{"formula": "PtCoCu6", "sg": "P4/mmm", "case": "+0.8% biaxial strain in the (001) plane", "xc": "EAM (force field)", "energy difference ΔE with respect to the unstrained lattice [meV per atom]": 0.602, "average in-plane stress (tensile positive) [GPa]": 1.004}
{"formula": "PdIn2F5", "sg": "P4/mmm", "case": "+2% biaxial strain in the (001) plane", "xc": "PET-OMat-S (machine-learned potential)", "energy difference ΔE with respect to the unstrained lattice [meV per atom]": 1.602, "average in-plane stress (tensile positive) [GPa]": 0.623}
{"formula": "PbZrSe3", "sg": "Pm-3m", "xc": "MACE-MPA-0 (machine-learned potential)", "V/N [Å³ per atom]": 28}
{"formula": "CoNiCu3", "sg": "Cm", "xc": "r2SCAN", "formation energy from the elements [eV atom⁻¹]": 0.0}
{"formula": "Y2H2BrI3", "sg": "P3m1", "case": "P3m1 order with 20% unlike pairs", "xc": "r²SCAN+D3(BJ)", "V/N [Å³ per atom]": 25}
{"formula": "AsSe", "sg": "C2/c", "case": "at 4.5 GPa", "xc": "MVS", "theoretical minimum direct energy gap [eV]": 1.251}
{"formula": "C18H18Cl2N2O2", "sg": "P-1", "xc": "r²SCAN+rVV10", "remark": "doubtful", "electron effective mass m* [m₀]": 3.38}
{"formula": "LiGaSnSe4", "sg": "I-4", "xc": "PBEsol", "V/N [Å³ per atom]": 26}
{"formula": "GeSe2", "sg": "I-42d", "case": "at 4 GPa", "xc": "HSE06", "theoretical minimum direct energy gap [eV]": 2.586, "hole eff. mass (directional harmonic avg.) [m₀]": 0.357, "experiment": "GeSe2 (P21/c) at ambient pressure: band gap = 2.5 eV (crystalline)"}
{"formula": "GeSnO4", "sg": "C2", "case": "at 7.5 GPa", "xc": "PBEsol+D3(BJ)", "theoretical minimum direct energy gap [eV]": 1.405}
{"formula": "TaCu3", "sg": "Fm-3m", "xc": "PET-OMAD-S (machine-learned potential)", "min. optical phonon freq. at Γ (imag. as negative) [cm⁻¹]": 153.2}
{"formula": "Mg4NiPtS8", "sg": "C2/m", "case": "+1.6% uniaxial strain along [100]", "xc": "r2SCAN", "energy difference ΔE with respect to the unstrained lattice [meV per atom]": 1.170, "uniaxial tensile stress (negative in compression) [GPa]": 1.271}
{"formula": "Mg2CdHg3O6", "sg": "C2/m", "xc": "r2SCAN", "V/N [Å³ per atom]": 14}
{"formula": "TaTiPtAl3", "sg": "P-3m1", "case": "P-3m1 order with 62% unlike pairs", "xc": "EAM (force field)", "remark": "doubtful: it relaxed to a cell whose proportions differ from the given one's by over 8%", "polycrystalline shear modulus in the Voigt-Reuss-Hill approximation [GPa]": 24.12, "isotropic Young's modulus in the Voigt–Reuss–Hill (VRH) scheme [GPa]": 67.65, "frequency of the highest optical mode at Γ in the computed cell [cm⁻¹]": 427.6, "energy relative to the ordered P63mc structure [meV per atom]": -11.99, "ν_VRH": 0.402, "polycrystalline longitudinal sound velocity [km/s]": 4.201}
{"formula": "SrAu2Se2", "sg": "C2/c", "xc": "r2SCAN", "electron effective mass m* [m₀]": 0.29}
{"formula": "UCdO4", "sg": "R-3m", "case": "+1.5% biaxial strain in the (0001) plane", "xc": "mBEEF", "hole eff. mass (directional harmonic avg.) [m₀]": 1.633, "energy difference ΔE with respect to the unstrained lattice [meV per atom]": 3.132, "average in-plane stress (tensile positive) [GPa]": 2.631}
{"formula": "Ag5Al4", "sg": "P-1", "xc": "EAM (force field)", "B_0 [GPa]": 102}
{"formula": "In3GaSe3S", "sg": "R3m", "case": "+3.6% shear strain between [11-20] and [0001]", "xc": "rev-vdW-DF2", "energy difference ΔE with respect to the unstrained lattice [meV per atom]": 1.068, "stress in shear [GPa]": 0.330}
{"formula": "Ga2BN3", "sg": "Imm2", "case": "at 10 GPa", "xc": "PBEsol", "hole eff. mass (directional harmonic avg.) [m₀]": 0.514}
{"formula": "scheelite ScVO4", "case": "-1% biaxial strain in the (001) plane", "xc": "SevenNet-l3i5 (machine-learned potential)", "energy difference ΔE with respect to the unstrained lattice [meV per atom]": 2.124, "average in-plane stress (tensile positive) [GPa]": -3.184}
{"formula": "Zn3N2", "sg": "Fmmm", "case": "-2.4% uniaxial strain along [001]", "xc": "HSE06", "remark": "doubtful", "theoretical minimum direct energy gap [eV]": 0.897, "experiment": "Zn3N2 (cubic anti-bixbyite, Ia-3): optical gap = 1.32 eV (film, optical transmittance and reflectance)"}
{"formula": "Pb3Mg2Se5", "sg": "R-3m", "case": "+2% biaxial strain in the (11-20) plane", "xc": "HSE06", "relative change in the (11-20) interplanar spacing [%]": -1.671}
{"formula": "CuCo5", "sg": "Cmmm", "xc": "r2SCAN", "density ρ [g/cm3]": 9.062, "average nearest-neighbor distance [Å]": 2.441, "lattice parameter along the a axis [Å]": 3.610, "b [Å]": 10.06, "cell length c [Å]": 3.616, "⟨d⟩ from the Cu site to its 12 NNs [Å]": 2.506}
{"formula": "CaAg2Ge2", "sg": "I4/mmm", "case": "+1.5% biaxial strain in the (001) plane", "xc": "PBEsol", "DOS near E_F (about ±0.2 eV) [states/eV per atom]": 0.298, "energy difference ΔE with respect to the unstrained lattice [meV per atom]": 2.360, "average in-plane stress (tensile positive) [GPa]": 1.277}
{"formula": "Y2MnS4", "sg": "Cmc21", "case": "no spin", "xc": "r2SCAN", "remark": "doubtful: it includes the strain energy of another functional's geometry", "total energy relative to the ferromagnetically initialized calculation [meV per Mn atom]": 2708}
{"formula": "Ba3Mg2Cu2As4", "sg": "P-3m1", "case": "+1% uniaxial strain along [11-20]", "xc": "PBEsol", "energy difference ΔE with respect to the unstrained lattice [meV per atom]": 0.682, "uniaxial tensile stress (negative in compression) [GPa]": 0.880}
{"formula": "La2OsRhSi4", "sg": "Amm2", "xc": "PBEsol", "theoretical band gap [eV]": 0.0}
{"formula": "wurtzite-stannite Cu2CdSiS4", "case": "at 7.5 GPa", "xc": "r2SCAN", "median energy of optical excitations [eV]": 6.047}
{"formula": "V2MoSe6", "sg": "P1", "case": "P1 order", "xc": "PET-MAD-S 1.6 (machine-learned potential)", "remark": "doubtful: it includes the strain energy of another functional's geometry", "energy relative to the ordered C2/m structure [meV per atom]": 5.840}
{"formula": "NiPt3Se4", "sg": "Fmmm", "xc": "HSE06", "remark": "doubtful", "theoretical minimum direct energy gap [eV]": 0.862}
{"formula": "MgSnSeTe", "sg": "P63mc", "case": "on the lattice of CdSnSeTe", "xc": "r²SCAN+rVV10", "hole eff. mass (directional harmonic avg.) [m₀]": 0.459}
{"formula": "L12 TiPt3", "sg": "Pm-3m", "case": "+0.5% uniaxial strain along [001]", "xc": "HSE06", "theoretical band gap [eV]": 0.0}